Simulation summary

DFT (r2SCAN) run on TaNbCrMoC2 (P3m1), 1 + 1 superlattice finished: formation energy = -0.3 eV/atom
DFT (r2SCAN) run on Zr2Ir4SnSi (C2/m), 2 + 2 superlattice finished: formation energy = -0.7 eV/atom
hybrid DFT (HSE06) run on AuSn4Sb (R-3m) (remark: doubtful: it includes the strain energy of another functional's geometry) finished: formation energy = 0.1 eV/atom
DFT-LDA run on ordered Ta0.5Nb0.5Co3 (P4/mmm), 2 + 2 superlattice (remark: doubtful: it includes the strain energy of another functional's geometry) finished: formation energy = -0.3 eV/atom
MACE-MPA-0 (machine-learned potential) run on AuAgTi2 (Pmm2), 3 + 3 superlattice finished: formation energy = -0.1 eV/atom
DFT (PBEsol) run on InSc3Se6 (R3) finished: formation energy = -1.4 eV/atom
DFT (PBEsol) run on InAlAg2Se4 (P21), 2 + 2 superlattice finished: formation energy = -0.4 eV/atom
MS-PBEl run on CoTi (Pm-3m) finished: formation energy = -0.5 eV/atom [experiment: formation enthalpy = -82.6 kJ/mol, or -0.428 eV/atom (298 K, direct synthesis calorimetry)]
RPA@r2SCAN run on GaWNb (I4mm) finished: formation energy = -0.1 eV/atom
DFT (r2SCAN) run on Cu4AgCoTa2 (P21/m), 2 + 2 superlattice finished: formation energy = 0.1 eV/atom
r2SCAN+D3(BJ) run on SnAsSe3, atomically thin sheet finished: formation energy = -0.2 eV/atom
optB86b-vdW run on SnHfTe4 (P3m1), 1 + 1 superlattice (remark: doubtful: it includes the strain energy of another functional's geometry) finished: formation energy = -0.4 eV/atom
DFT (PBEsol) run on Bi2PbZn (P4/mmm) finished: formation energy = 0.1 eV/atom
PET-MAD-S 1.6 (machine-learned potential) run on Zr2Si (P4/nmm) finished: formation energy = -0.7 eV/atom [experiment: Zr2Si (tetragonal, I4/mcm): formation enthalpy = -208.5 kJ/mol]
hybrid DFT (HSE06) run on Zr2Hf2C (P4/mmm), 1 + 1 superlattice (remark: doubtful: it includes the strain energy of another functional's geometry) finished: formation energy = -0.3 eV/atom
DFT (PBEsol) run on CuIr4Fe3 (P4/mmm) (remark: not the ground state) finished: formation energy = 0.0 eV/atom
PET-OMat-S (machine-learned potential) run on RuCo3Y2Si4 (P-4m2) finished: formation energy = -0.8 eV/atom
OFR2 run on RuFeSrBaO6 (F-43m), 1 + 1 superlattice (remark: not the ground state; doubtful: it includes the strain energy of another functional's geometry) finished: formation energy = -2.0 eV/atom
PET-MAD-S 1.6 (machine-learned potential) run on Rh2AlGa (P-3m1), 3 + 3 superlattice finished: formation energy = -1.0 eV/atom
DFT (r2SCAN) run on AuPt3 (Pm-3m) finished: formation energy = 0.1 eV/atom
RPA@PBEsol run on Mn2FeNi (Cmmm) (remark: doubtful: it includes the strain energy of another functional's geometry) finished: formation energy = 0.1 eV/atom
MS2 run on RbCsBr2Cl4 (R-3m), 1 + 1 superlattice (remark: doubtful: it includes the strain energy of another functional's geometry) finished: formation energy = -1.2 eV/atom
DFT (PBEsol) run on SnZnTe2 (R-3m), 1 + 1 superlattice finished: formation energy = -0.2 eV/atom
DFT (r2SCAN) run on Li2Se2AsPS2 (Pm), 2 + 2 superlattice finished: formation energy = -0.7 eV/atom
BEEF-vdW run on Co3RuTaTi (R3m) (remark: doubtful: it includes the strain energy of another functional's geometry) finished: formation energy = -0.2 eV/atom
AM05 run on RuFeLa2Ge2 (P-4m2), 1 + 1 superlattice (remark: doubtful: it includes the strain energy of another functional's geometry) finished: formation energy = -0.6 eV/atom
hybrid DFT (HSE06) run on Cd2HgMgSe4 (I-4), 1 + 1 superlattice finished: formation energy = -0.8 eV/atom
hybrid DFT (HSE06) run on scheelite WCaO4 finished: formation energy = -2.7 eV/atom [experiment: formation enthalpy = -392.5 kcal/mol (298 K)]
rSCAN run on PtRh3 (I4/mmm) (remark: doubtful: it includes the strain energy of another functional's geometry) finished: formation energy = 0.0 eV/atom
MACE-MPA-0 (machine-learned potential) run on SnPd (Pnma) finished: formation energy = -0.5 eV/atom
DFT (PBEsol) run on Co3Ir2 (I4/mmm) finished: formation energy = 0.0 eV/atom
DFT-LDA run on Fe6SiGe (Pm-3), 1 + 1 superlattice finished: formation energy = -0.2 eV/atom